Crystal	Symmetry	expt.	Theory	V/N [Å^3/atom]
PbCdSn2Se4	Cccm	-	PET-OMAD-S (machine-learned potential)	25.9
Co4AgAl5	P4/mmm	-	DFT (r2SCAN)	12.2
Rb2MgCl2I2	I4/mmm	-	DFT (PBEsol)	33.1
Sr2ZnHgO4	P2/m	-	hybrid DFT (HSE06)	19.9
PdZn5	Amm2	-	DFT (r2SCAN)	14.1
Ir4Rh4Zn4AlIn3	P-43m	-	DFT (r2SCAN)	14.6
Nb4Ga2BC	P-31m	-	SevenNet-l3i5 (machine-learned potential)	15.1
BaMnAlIn2	P4/mmm	-	PET-OMat-S (machine-learned potential)	25.4
Sc2C3N6	R32	-	DFT (PBEsol)	13.5
Ga2TeSe	Pnma	-	rVV10	29.2
Zn5CdBe2S4Te4	Cm	-	DFT (PBEsol)	22.7
Ta4Nb4Cr12Co3Ni	C2/m	-	SevenNet-l3i5 (machine-learned potential)	13.7
Hf2Mo3Ge4	P2_1/c	-	r²SCAN+D3(BJ)	16.2
SrAgBiSe3	P2_1/m	-	PET-MAD-S 1.6 (machine-learned potential)	27.6
CuAuInAlTe4	C2	-	PET-OMAD-S (machine-learned potential)	29.7
Ca2LaInSe3S	Pm	-	DFT (PBEsol)	26.6
Cd4AsSe2I	I-42m	-	DFT (r2SCAN)	31.1
Ba4ZnHgAsP3	P1	-	SevenNet-0 (machine-learned potential)	32.5
NaGaO2	I-42d	NaGaO2 (Pna21): volume = 13.12 Å³/atom (diffraction)	DFT (PBEsol)	13.0
Ti4InGa	C2/m	-	DFT (PBEsol)	16.8
Li4Sr4BiSb3	I4mm	-	HSE12	28.0
La2Al2SiGeO10	C2	-	SevenNet-l3i5+D3(BJ) (machine-learned potential)	11.8
In3GaSe3S	Pmc21	-	rVV10	28.7
NiPd7Cu2	Amm2	-	MACE-MPA-0 (machine-learned potential)	14.4